Calculations on monoclinic Zn3HgSSe3 (Cm) with LDA yield a volume per atom of 22.7 A^3/atom.
With r2SCAN, we obtain for tetragonal BeMgCd2Te4 (beryllium magnesium cadmium telluride) (P-42m) (biaxially strained by +1.6% in the (001) plane) an out-of-plane strain ε⊥ for the (001) orientation of -2.042 %.
Calculations on monoclinic intermetallic Hf6TaNbAl4 (C2/m) with r2SCAN-L (remark: doubtful: it includes the strain energy of another functional's geometry) yield an E_form of -0.30 eV per atom.
With PET-OMat-S (machine-learned potential), we obtain for orthorhombic ZrSi2 (zirconium silicide) (Cmcm) ([100] axis strained uniaxially by +1.5%) a wavenumber of the lowest-lying optical phonon at the Brillouin zone centre (negative if imaginary) of 142.1 1/cm.
Measurements on unstrained PtCo (P4/mmm) find a volume of 13.34 Å³/atom (diffraction). With revTPSS, we obtain for fct PtCo ([001] axis strained uniaxially by +1%) a volume per atom of 13.1 A^3/atom.
With HSE06, we obtain for Hf2TaSe2Te4 (P3m1) a theoretical VBM–CBM gap of 0.00 eV.
With PET-OMAD-S (machine-learned potential), we obtain for hexagonal V4AuSnC2 (vanadium gold tin carbide) (P-6m2) a Hill-averaged shear modulus GH of 79.18 GPa, an E_VRH of 206.6 GPa, an elastic stiffness constant C11 of 277.3 GPa, an elastic stiffness constant C12 of 115.1 GPa, an elastic stiffness constant C13 of 128.0 GPa and an elastic stiffness constant C33 of 288.6 GPa.
Experiment gives ZnTe (cubic, F-43m) a density of 5.51 g/cm³ (298 K). Calculations on ZnTe (P63mc) with r2SCAN yield a D_calc of 5.607 g cm⁻³, an average nearest-neighbor distance of 2.646 Å, a unit cell dimension a of 4.322 Å, a cell parameter along the c axis of 35.33 Å and a mean Te-site bond distance (CN = 4) of 2.648 Å.
With PBEsol, we obtain for B2AsSb (P-4m2) (-2.25% uniaxial strain along [001], other dimensions held) a strain energy of 5.881 meV atom⁻¹ and a uniaxial tensile stress (negative in compression) of -5.319 GPa.
With PBEsol, we obtain for V2Os (P-3m1) a wavenumber of the lowest-lying optical phonon at the Brillouin zone centre (negative if imaginary) of 163.1 1/cm.
Calculations on tetragonal B7N5P2 (I-4m2) with PBEsol yield a volume per atom of 7.3 A^3/atom.
With HSE06, we obtain for GeHfO3 (R3m) a theoretical VBM–CBM gap of 4.73 eV.
With PBEsol, we obtain for Er2In2S (R-3m) a N(E) within ~0.2 eV of EF of 3.175 states/eV per atom, a spin polarization ratio near the Fermi energy of -79.97 % and a highest spin magnetic moment among all atomic sites of 2.440 Bohr magnetons.
Calculations on monoclinic Ga2MnS2O2 (C2) with PBEsol (remark: not the ground state) yield a magnetization M of 0.71 Bohr magnetons per atom.
With PET-OMat-S (machine-learned potential), we obtain for Cu4Al3 (Immm) an E_form of -0.17 eV per atom.
With WC, we obtain for tetragonal SrGe2 (strontium germanide) (I41/amd) a N(E) within ~0.2 eV of EF of 0.369 states/eV per atom.